C3H5N3O8 (space group No. 36), at 2 GPa | rVV10 | volume per atom: 9 Å³/atom; vs experiment: C3H5N3O8 (Cmc21) at ambient pressure: volume 10.48 Å³/atom (293 K, diffraction)
Au6Si (space group No. 123) | HSE06 hybrid DFT | volume per atom: 18 Å³/atom